First-principles data

Within SCAN, galenobismutite (PbBi2S4) (remark: it relaxed far from the starting structure) is found to have a calculated band gap of 1.17 eV.

lead hexaferrite (PbFe12O19) (on the r2SCAN+U structure) was studied in PBEsol-1/2, where its calculated band gap equals 0.94 eV. In experiments on it, the band gap is 2.3 eV (n-type electrode).

Within hybrid DFT (HSE06), CdI2-type ZrSe2 is found to have a calculated band gap of 1.12 eV. When it is measured, the optical gap is 1.2 eV (nominal composition, actually Se-deficient, optical measurements).

Within r2SCAN+rVV10, corrected for spin-orbit coupling, skutterudite EuOs4Sb12 is found to have a calculated band gap of 0.00 eV.

Within HSEsol, O4 P1 Tm1 [I41/amd] (remark: 4f levels left out) is found to have a calculated band gap of 8.20 eV.

Within r2SCAN0, Ba3 Se7 Th1 [Imm2] (on the r2SCAN+rVV10 structure) is found to have a calculated band gap of 2.62 eV.

Within hybrid DFT (HSE06), Dy3Ga5O12 [Ia-3d] (remark: 4f levels left out) is found to have a calculated band gap of 5.29 eV.

As1 I1 Se1 [P21/c] (on the r2SCAN+rVV10 structure) was studied in QSGW with the vertex, where its calculated band gap equals 2.33 eV.

Br5 Nb1 [P-1] (on the r2SCAN+rVV10 structure) was studied in G₀W₀@PBE, where its calculated band gap equals 2.99 eV. In experiments on Br5 Nb1 (phase not stated), the band gap is 2.0 eV.

Within vdW-DF2, CdSb-type ZnAs is found to have a calculated band gap of 0.18 eV. Experiment gives ZnAs (Pbca) a band gap of 0.9 eV (diffuse reflectance).

rock-salt CaTe [Fm-3m] was studied in r2SCANh, where its calculated band gap equals 2.48 eV. Experimentally, CaTe (Fm-3m) has an optical gap of 4.1 eV.

Ag6 Mo10 O33 [P-1] was studied in HSE06+D3, where its calculated band gap equals 3.29 eV.